DFT results

Task: estimate the DFT (PBEsol) result for lanthanum palladium platinum silicide (La4PdPt3Si4) (C2, monoclinic).
Answer: average volume per atom 21.6 Å³ per atom

Q: What does vdW-DF2 give for PbRhO3 (P63/mmc)?
A: The average volume per atom is 15.0 Å³ per atom.

Q: What does DFT (PBEsol) give for intermetallic Zr3Mo13 (Amm2, orthorhombic)?
A: The average volume per atom is 16.2 Å³ per atom.

Q: What does rSCAN give for W (Fm-3m)?
A: The average volume per atom is 16.2 Å³ per atom.
When W (Im-3m) is measured, the volume is 15.85 Å³/atom (298 K, diffraction).

Q: What does rev-vdW-DF2 give for calcium cobalt iodide (Ca2CoI6) (P-31m, trigonal) (under 1 GPa)?
A: The average volume per atom is 35.0 Å³ per atom.

Q: What does r2SCAN meta-GGA give for intermetallic MgZrIrCo (P4_2/mmc, tetragonal)?
A: The average volume per atom is 15.4 Å³ per atom.

Q: What does DFT (PBEsol) give for intermetallic Ta4V5 (P-3m1, trigonal)?
A: The average volume per atom is 15.1 Å³ per atom.

Q: What does r2SCAN meta-GGA give for AgAlSTe (P1, triclinic) (P1 ordering, 58% unlike pairs)?
A: The average volume per atom is 25.6 Å³ per atom.